DFT results

Zn2MgS3 in #36 | r²SCAN | volume per atom: 21 Å3/atom
InZr4C2S in #187 | r²SCAN+D3(BJ)-ATM | volume per atom: 17 Å3/atom
NbS in #187 | N12-SX | density of states within about 0.2 eV of the Fermi energy: 0.491 states/eV per atom | average vF: 7.695 10⁵ m/s
AlHf4TiC2 in #187 | MACE-MPA-0 (machine-learned potential) | Hill shear modulus: 76.27 GPa | VRH Young's modulus: 194.3 GPa | elastic stiffness c11: 267.0 GPa | elastic stiffness c12: 88.41 GPa | elastic stiffness c13: 79.99 GPa | elastic stiffness c33: 258.2 GPa
Ga2NSb in #26, -2.4% [100] uniaxial strain | r²SCAN | density of states within about 0.2 eV of the Fermi energy: 0.209 states/eV per atom | strain energy: 3.212 meV atom⁻¹ | longitudinal stress in uniaxial tension (+) or compression (−): -2.155 GPa
B2Cl3I3 in #174, at 1.5 gigapascals | HSE06+BSE | binding energy Eb of the lowest-energy direct exciton: 1.607 eV
MnSr2O3 in #71, +0.5% [010] uniaxial strain | r²SCAN (remark: without LO-TO splitting) | top zone-centre optical mode: 520 cm^-1
In4YLa3O12 in #6 | r²SCAN | static εr: 24
ZnTl2SiTe4 in #121 | SCAN (remark: doubtful: it includes the strain energy of another functional's geometry) | enthalpy of formation: -0.3 eV atom⁻¹
Ti4N in #221, using the Zr4N cell parameters | GGA-PBEsol | density of states within about 0.2 eV of the Fermi energy: 1.389 states/eV per atom | maximum local spin moment: 0.000 μB
Zn4CoMn in #123 | GGA-PBEsol | mass density: 8.271 g/cm3 | ⟨dNN⟩: 2.508 angstrom | length of lattice vector a: 2.753 angstrom | unit-cell parameter c: 9.942 angstrom | average distance from the Co site to its 12 nearest neighbors: 2.548 angstrom
Al5Co2 in #12 | HISS | volume per atom: 13 Å3/atom; vs expt.: Al5Co2 (P63/mmc): volume = 13.67 Å³/atom (diffraction)